DFT results

* SrFe2P4O14 in P-1: GGA-PBEsol (remark: not the ground state) volume 12 Å³ per atom [observed: volume = 12.15 Å³/atom (298 K, diffraction)]
* tetragonal KAuMnS2 in I-4m2: PET-OMat-S (machine-learned potential) (remark: not the ground state) volume 23 Å³ per atom
* cubic FeCoMn2 in Fm-3m: GGA-PBEsol volume 11 Å³ per atom
* trigonal ordered ZnS0.75Se0.25 in P3m1: Stillinger-Weber (force field) volume 21 Å³ per atom